Calculated properties

With vdW-DF3-opt1, we obtain for Sc2AlGaN4 [R3m, No. 160] a volume per atom of 10 Å³ per atom.
Calculations on mercury selenide (HgSe) [Pnma, No. 62] with r2SCAN+D3(BJ) yield a volume per atom of 28 Å³ per atom. In experiments on HgSe (F-43m), the volume is 28.15 Å³/atom (diffraction).
With optPBE-vdW, we obtain for ZnHg5Se4Te2 [P3m1] a volume per atom of 32 Å³ per atom.
Calculations on Pb2SO [Pmc21, No. 26] with rVV10 yield a volume per atom of 25 Å³ per atom.
Calculations on ZrHfTiO [Immm] with HSEsol yield a volume per atom of 16 Å³ per atom.
Calculations on Sc2CoIn [P4/mmm, No. 123] (-0.5% biaxial strain in the (100) plane) with r2SCAN meta-GGA yield a volume per atom of 19 Å³ per atom.
With HSE06 hybrid DFT, we obtain for Al3Ga2PAs4 [Imm2, No. 44] (at 2 GPa) a volume per atom of 22 Å³ per atom.
With SCAN, we obtain for TiPtPd2 [P4/mmm] a volume per atom of 15 Å³ per atom.
With r2SCAN meta-GGA, we obtain for BeZnHgTe3 [Cc, No. 9] a volume per atom of 28 Å³ per atom.
Calculations on Ag2BiGaSe4 [I-4, No. 82] with MACE-MPA-0 (machine-learned potential) yield a volume per atom of 29 Å³ per atom.
With PET-OMat-S (machine-learned potential), we obtain for LaPtNiZn [R3m, No. 160] a volume per atom of 20 Å³ per atom.
With r2SCAN+D3(BJ), we obtain for nitrogen dioxide (NO2) [Im-3, No. 204] (at 1 GPa) a volume per atom of 12 Å³ per atom. Measurements on NO2 (Im-3) at ambient pressure find a volume of 12.94 Å³/atom (100 K, diffraction).
Calculations on La3YO8 [Cm, No. 8] with DFT (PBEsol) yield a volume per atom of 14 Å³ per atom.
Calculations on CsSrCO3F [P-6m2, No. 187] (-0.75% biaxial strain in the (11-20) plane) with r2SCAN meta-GGA yield a volume per atom of 17 Å³ per atom.
With SOGGA11, we obtain for Ba2Y2LiAg3 [I4mm] (-1.5% uniaxial strain along [001]) a volume per atom of 31 Å³ per atom.
Calculations on CsRb2MgCl5 [Immm] with DFT (PBEsol) yield a volume per atom of 31 Å³ per atom.